DFT results

Cr4Bi2O9 [Pbam, orthorhombic] by PBE+U => formation energy -1.97 eV per atom
Ti4CN3 [Pm-3m, cubic], at 7.5 GPa by GFN1-xTB (tight binding) => bulk modulus 274 GPa
Ca2AuAlO4 [P4/mmm] by RPBE => formation energy -1.76 eV per atom
HfZrPbSrO6 [I-4, tetragonal] by HSE06@PBE => calculated band gap 4.75 eV
In5GaP3As3 [P3m1, trigonal] by PET-OMat-S (machine-learned potential) => lowest optical phonon at the zone centre (negative if imaginary) 30.76 cm⁻¹
NaCl-type LaP by DFT-PBEsol => volume 26.6 Å³ per atom; vs experimental value: volume 27.18 Å³/atom (diffraction)
ordered In0.25Ga0.75Se [P3m1, trigonal] by HSE06@PBE => calculated smallest direct gap 1.288 eV
hexagonal BN, +0.8% uniaxial strain parallel to [1-100] by GFN1-xTB (tight binding) => electron effective mass 0.72 electron masses
ZnHgSeTe [R3m, rhombohedral] by DFT-PBE => lowest optical phonon at the zone centre (negative if imaginary) 30.73 cm⁻¹
Cu2Rb2Cl3Br3 [Cm, monoclinic], constrained to the Cs2Cu2Cl3Br3 lattice by DFT-PBE => density of states within about 0.2 eV of the Fermi level 0.391 states/eV per atom, spin polarisation near the Fermi level -54.29 %, largest spin moment on one atom 0.469 μB
Ga4PAs3 [Pc] by r2SCAN+rVV10 => volume 21.9 Å³ per atom
ordered ZnTe0.25Se0.75 [P-43m, cubic], at 2 GPa by HSE06@PBE => calculated smallest direct gap 1.959 eV
ZrSSe [C2/m, monoclinic] by r2SCAN+rVV10 (remark: doubtful: it includes the strain energy of another functional's geometry) => formation energy -1.71 eV per atom
Ga4As3N [P-43m, cubic] by GFN1-xTB (tight binding) => volume 20.9 Å³ per atom
AlGaLa2O6 [C2/m, monoclinic], (001) plane strained biaxially by +1% by DFT (LDA) => energy relative to the unstrained cell 2.558 meV/atom, mean in-plane stress, positive in tension 3.971 GPa
NiAs-type PtSb [P63/mmc, hexagonal] by DFT-r2SCAN => volume 20.9 Å³ per atom; vs experimental value: volume 20.10 Å³/atom (diffraction)